First-principles data

- CsIF6 in Fm-3m: DFT-HSE06 theoretical band gap 5.45 eV
- LiLaTi₂O₆ in Pmma: DFT-r2SCAN formation energy -3.31 eV/atom
- AcTcO₃ in R3̄c: DFT-r2SCAN formation energy -2.54 eV/atom
- TlAlF₆ in R3̄: PBE0 theoretical least direct gap 6.44 eV, theoretical band gap with spin-orbit coupling 6.31 eV, density 5.24 g/cm³, energy above competing phases -3 meV/atom
- OsBrF5 in P4/n: DFT-r2SCAN (remark: the magnetic order is undecided) largest atomic moment 0.97 μB, magnetisation 0.18 T, size of the spin polarisation at Fermi level 100 %, lead of parallel spins over the best other order 0.0 meV per magnetic atom
- Rb₃SeS₂ in P31m, start: HSE06: G₀W₀@HSE06 least direct gap by G0W0 from HSE06 4.06 eV, excess of the least direct gap over the band gap by G0W0 from HSE06 0.24 eV
- ClOF in Cc: DFT-HSE06 theoretical band gap 3.31 eV
- NaLiSiF₆ in P312: DFT-HSE06 formation energy -3.27 eV/atom
- Au2IBr in P-421m: DD-r2SCANH with spin-orbit coupling theoretical band gap 2.53 eV
- RbCuThTe₃ in Cmcm: r2SCAN+rVV10 volume 34.0 Å³/atom
- HfSn in P2₁3: DFT-r2SCAN formation energy -0.29 eV/atom
- CaNiO₃ in R3̄, non-spin-polarized: DFT-r2SCAN formation energy -1.82 eV/atom
- RbTaSe₃ in C2/m, non-spin-polarized: r2SCAN+rVV10 bulk modulus 31 GPa
- ThTi₂Ge₂C in P4/mmm: DFT-r2SCAN volume 17.0 Å³/atom
- Cs2HfO3 in Cmcm: DFT-HSE06 net magnetic moment 0.00 μB/atom
- Sn2P2O7 in Fdd2: DFT-r2SCAN volume 17.6 Å³/atom; vs observed: Sn2P2O7 (P-1): volume 15.01 Å³/atom (93 K, diffraction)
- NaCuFe₂Se₃S in Cm: DFT-r2SCAN theoretical band gap 0.71 eV
- NaTi₂Cl₆ in P3̄1m: rev-vdW-DF2 (remark: the magnetic order is undecided) largest atomic moment 1.13 μB, magnetisation 0.17 T, size of the spin polarisation at Fermi level 100 %, lead of parallel spins over the best other order 1 meV per magnetic atom
- barium magnesium carbonate in R3̄: DFT-r2SCAN net magnetic moment 0.00 μB/atom
- Hf₅Zr₄C in P3̄m1: DFT-r2SCAN volume 21.1 Å³/atom
- RbMn₂P₂H in Cmcm: DFT-r2SCAN spin polarisation of a current along its best direction 0.0 %, largest altermagnetic splitting 0.00 eV, mean altermagnetic splitting 0.000 eV, lead of the best altermagnetic order over the best other -167.8 meV per magnetic atom
- Ta₃Nb₂S₂ in I4/mmm: r2SCAN+rVV10 net magnetic moment 0.00 μB/atom
- Cu₂MgTiO₄ in C2/c: DFT-r2SCAN density 4.84 g/cm³, energy above competing phases 13 meV/atom, cohesive energy 5.40 eV/atom
- ZrFe₄P₂H in Pmn2₁: DFT-r2SCAN volume 11.4 Å³/atom